Computed values

Within HSE06, an atomically thin sheet of Sb3AsS6 (remark: doubtful) is found to have an electron affinity χ of 4.26 eV. Within r2SCAN+SOC, the (010) face of Pt3Cu2In [Cmmm] (18.1 Å slab) (remark: doubtful: it includes the strain energy of another functional's geometry) is found to have a specific surface energy of 1.50 J/m^2. The (100) face of Si2CSn [Fmm2] (16.5 Å slab) was studied in HSE06, where its calculated E_g equals 1.21 eV. Within LDA, an atomically thin sheet of InAlSe3 (remark: doubtful) is found to have an electron affinity χ of 5.45 eV. An atomically thin sheet of TaS5 [P21/m] (2-layer) was studied in HSE06+D3(BJ), where its calculated E_g equals 0.00 eV. A neutral Ir antisite on the Zn site in SrIrCuZn [R3m] (32-atom supercell) was studied in HSE12s, where its DOS within ~0.4 eV of E_F equals 0.362 states/eV per atom. AuCuSi [F-43m] was studied in GAM (remark: doubtful), where its DOS within ~0.4 eV of E_F equals 0.396 states/eV per atom. Within PBEsol, the (101) face of CaGe3 [I4/mmm] (12.6 Å slab) is found to have an E_vac − E_F of 4.14 eV. Within mBEEF, substitutional Ga on the Hg site in Cu2HgO4 [I41/a] (1 in every 4 substituted) is found to have a calculated largest gap near E_F of 0.469 eV and a calculated gap between the highest occupied and lowest unoccupied levels of 0.000 eV. Within SevenNet-l3i5 (machine-learned potential), Y2Cu2Ga [Cmmm] is found to have a V/N of 20.1 Å³/atom. The (101) face of Au5Cu4Ge [P4/mmm] (6.1 Å slab) was studied in r2SCAN, where its specific surface energy equals 1.04 J/m^2. Within r2SCAN+SOC, the (010) face of TaSn2 [Fddd] (4.9 Å slab) is found to have a calculated E_g of 0.00 eV. Within LAK, substitutional Pd on the Ti site in HfTiO4 (hafnium titanate) [Pnc2] (1 in every 4 substituted) (remark: doubtful: it includes the strain energy of another functional's geometry) is found to have a ΔE_sub of 8.98 eV. Within HSE06, Cu3Au5In [Imm2] is found to have a DOS within ~0.4 eV of E_F of 0.256 states/eV per atom and a ΔH_mix relative to Cu8In (I4/mmm) and Au8In (I4/mmm) of -42.60 meV/atom. The (10-11) face of YAlSi2 [P-3m1] (10.1 Å slab) was studied in vdW-DF2 (remark: doubtful: it includes the strain energy of another functional's geometry), where its specific surface energy equals 1.03 J/m^2. AgCuIn4 [Cccm] was studied in r2SCAN+SOC, where its DOS within ~0.4 eV of E_F equals 0.337 states/eV per atom. The (001) face of HgP2 [P43212] (14.7 Å slab) was studied in HSE06, where its specific surface energy equals 0.35 J/m^2. Within r2SCAN, Mn (manganese) [P63/mmc] is found to have a V/N of 10.4 Å³/atom. Experimentally, Mn (I-43m) has a volume of 12.20 Å³/atom (diffraction). Within r2SCAN, Ti2NbGe2 [P4/mbm] is found to have a DOS within ~0.2 eV of E_F of 0.459 states/eV per atom. An atomically thin sheet of GeC (germanium carbide) [P2/m] (2-layer) was studied in HISS, where its E_vac − E_VBM equals 5.01 eV. The (010) face of Mg2HgSe3 [Cc] (6.4 Å slab) was studied in LDA, where its electron affinity χ equals 4.21 eV. Within v2-sregTM, the (100) face of AuAl [Pnma] (6.2 Å slab) is found to have an E_vac − E_F of 4.39 eV. Within RS-DDH, Te3SeO8 [Pm] is found to have a median of the optical transition energies of 8.436 eV. Within BEEF-vdW, a neutral Al vacancy (site 1 of 3) in ScAlN2 [P4mm] (48-atom cell, from the pure elements) (remark: doubtful: it includes the strain energy of another functional's geometry) is found to have a defect formation enthalpy ΔH_f of 6.23 eV. Within r2SCAN, Sb substituting for Hf (next to 6 S) in a sheet of Hf2TiS5Se (16.7% Sb) (remark: doubtful) is found to have a net μ_spin per cell of 0.500 Bohr magnetons and a largest on-site spin moment of 0.067 Bohr magnetons. Within mBEEF, a thin (100)-oriented layer of HfTa2Al2 (≈11-Å-thick layer with the outermost Al substituted by Ga, indices in the ordered crystal's lattice basis) is found to have a DOS within ~0.2 eV of E_F of 0.872 states/eV per atom. Within PET-OMAD-S (machine-learned potential), Cu3BiTe4 [Fmm2] is found to have a V/N of 28.0 Å³/atom. Within r2SCAN+SOC, WTi2Si2C5 [R3m] is found to have a DOS within ~0.4 eV of E_F of 0.260 states/eV per atom. The (010) face of Mg2Au3Cu [Cmmm] (6.7 Å slab) was studied in MS-B86bl, where its DOS within ~0.2 eV of E_F equals 0.378 states/eV per atom. Within PBEsol, Cd2Zn2TeS3 [Cm] (remark: doubtful: the gap is so narrow that the bands may be inverted) is found to have a harmonic mean of the directional hole effective masses of 0.290 m_e. Within PBEsol+DMFT, a neutral K vacancy in K2VBr6 [Fm-3m] (36-atom cell) is found to have a largest long-lived d-shell local moment in the paramagnetic state of 0.953 Bohr magnetons and a maximum instantaneous local moment of a d shell of 1.732 Bohr magnetons. Substitutional F on the O site (site 1 of 3) in CuB2SnO6 [P-1] (1 in every 18 substituted) was studied in DD-RSH-CAM, where its calculated gap between the highest occupied and lowest unoccupied levels equals 2.668 eV, its net μ_spin per cell equals 2 Bohr magnetons and its largest on-site spin moment equals 0.915 Bohr magnetons.